First-principles data

| Formula | Symmetry | Theory | Average volume per atom [A^3/atom] | experiment |
|---|---|---|---|---|
| RuTiZr2N4 | P2_1/m | DFT-PBEsol | 10.5 | - |
| PtSTe | P2_1/m | DFT-PBEsol | 21.1 | - |
| rock-salt HfN | Fm-3m | HISS | 11.5 | volume = 11.53 Å³/atom (diffraction) |
| ordered Ba0.5Sr1.5SnO4 | Amm2 | SevenNet-0 (machine-learned potential) | 15.8 | - |
| ordered NbPdSi0.5Ge0.5 | Pmn2_1 | DFT-r2SCAN | 15.5 | - |
| AlAuHf | P-6m2 | PET-OMat-S (machine-learned potential) | 18.2 | - |
| MgHfTiAg | Cmm2 | TM | 18.9 | - |
| NbVB | I4/mmm | DFT-PBEsol | 11.8 | - |